MACE-MPA-0 (machine-learned potential) predicts that SnBa2S4 in Ama2, #40 has a lowest optical phonon at the zone centre (negative if imaginary) of 22.62 cm⁻¹.

LMBJ predicts that CaSrSbI in R3m, #160 has a hole mass (harmonic mean over directions) of 0.694 m_e.

GGA-PBEsol gives EuSi2 in I4/mmm, #139 a density of states within about 0.2 eV of the Fermi level of 1.532 states/eV per atom, a mean Fermi velocity of 1.954 10⁵ m/s, a spin polarisation near the Fermi level of 70.86 % and a largest spin moment on one atom of 6.569 μB.

r²SCAN predicts that Hf2Te in I4/mmm, #139 has a formation energy of -0.34 eV per atom.

r²SCAN gives Ag2MgSiTe4 in I-42m, #121 (-3% equibiaxial strain in (100)) a volume of 30.6 Å³ per atom.

GGA-PBEsol gives AlAgGeO4 in I-4, #82 a static dielectric constant of 7.3.

LDA+SOC predicts that CuZn2Au3Ni6 in C2/m, #12 has a density of states within about 0.4 eV of the Fermi level of 1.179 states/eV per atom, a largest spin moment on one atom of 0.219 μB and a largest orbital moment on one atom, in size of 0.011 μB.

HSE predicts that LuLaS2 in R3m, #160 has a density of states within about 0.2 eV of the Fermi level of 0.190 states/eV per atom.

LDA gives trigonal BaSi2 in P-3m1, #164 a volume of 23.9 Å³ per atom. In the lab, it shows a volume of 25.20 Å³/atom (diffraction).

GGA-PBEsol predicts that SnCdLi2Br6 in R3, #146 has a lowest optical phonon at the zone centre (negative if imaginary) of 51.53 cm⁻¹, a mean electronic relative permittivity of 4.777 and a long-wavelength refractive index (mean over directions) of 2.186.

GGA-PBEsol gives Al3Rh2Mn in P4/mmm, #123 (same cell size and shape as MnCo2Al3) a lowest optical phonon at the zone centre (negative if imaginary) of 147.3 cm⁻¹.

WC predicts that Au2AgZn in P4/mmm has a density of states within about 0.4 eV of the Fermi level of 0.282 states/eV per atom.

r²SCAN predicts that SeO3 in Pnna, #52 (remark: without LO-TO splitting) has a highest zone-center phonon frequency of 766 cm⁻¹.

r²SCAN gives HfZr2C in C2/c a density of 8.183 g/cm³, a mean distance to the nearest neighbour of 2.275 Å, a lattice constant a of 5.662 Å, a lattice constant b of 9.937 Å, a lattice constant c of 5.663 Å and a β of the conventional cell of 108.2 °.

r²SCAN gives HfB in Cmcm (on the lattice of NbB) a resistivity at 300 K of 16.5 μΩ cm.

BEEF-vdW predicts that TaW2Nb2 in I4/mmm has a theoretical band gap of 0.00 eV.

GGA-PBEsol gives MoPAs in Cmc21 (-1.5% biaxial strain in the (001) plane) a lowest optical phonon at the zone centre (negative if imaginary) of 146.7 cm⁻¹.

r²SCAN predicts that antiperovskite AlTi3C (-1.2% equibiaxial strain in (001)) has a lowest optical phonon at the zone centre (negative if imaginary) of 221.6 cm⁻¹.

PET-OMAD-S (machine-learned potential) predicts that Mg3HgS3Se in R3m, #160 has a bulk modulus of 54 GPa.

GGA-PBEsol predicts that HfTiN2 in Pmmn has a formation energy of -1.88 eV per atom.

mBEEF gives Ta5Nb3Pt4 in I4mm a formation energy of -0.46 eV per atom.

LDA gives GaCuBe2Te4 in I-42m, #121 a static dielectric constant of 11.3.

SevenNet-l3i5 (machine-learned potential) gives Sr2LiNTe in P4/mmm, #123 a volume of 24.3 Å³ per atom.

r²SCAN gives Zn4MgS4Te in R3m, #160 (same cell size and shape as CdZn4S4Te) a mean distance to the nearest neighbour of 2.394 Å and a mean distance from the Mg site to its 4 nearest neighbours of 2.453 Å.

GGA-PBEsol predicts that GaZnVHf in F222, #22 has a volume of 15.4 Å³ per atom.

PET-OMat-S (machine-learned potential) predicts that InCu4Ca in F-43m, #216 (+1.5% uniaxial deformation along [001]) (remark: without LO-TO splitting) has a highest zone-center phonon frequency of 240 cm⁻¹.

GGA-PBEsol predicts that AlP in P42/mnm, #136 (-3% uniaxial deformation along [001]) has an energy relative to the unstrained cell of 7.727 meV/atom and a uniaxial stress, positive in tension of -3.833 GPa.

MACE-MPA-0 (machine-learned potential) gives MoNb5 in Cmmm, #65 (-2.4% uniaxial deformation along [010]) an energy relative to the unstrained cell of 1.012 meV/atom and a uniaxial stress, positive in tension of -1.046 GPa.

r²SCAN predicts that TiTaC2 in R3m has a lowest optical phonon at the zone centre (negative if imaginary) of 177.6 cm⁻¹.

DD-r2SCANH predicts that SrBr2 in P42/mnm, #136 (same cell size and shape as CaBr2) has a theoretical band gap of 7.50 eV.

PET-MAD-S 1.6 (machine-learned potential) predicts that ordered In0.2Al0.8N in Imm2, #44 (-3% equibiaxial strain in (001)) has a mean lattice thermal conductivity at 300 K of 88.59 W/(m K) and a mean lattice thermal conductivity at 300 K with a single isotope of each element of 88.98 W/(m K).

BEEF-vdW gives Ni4CoFeTa2 in Cmmm, #65 a theoretical band gap of 0.00 eV.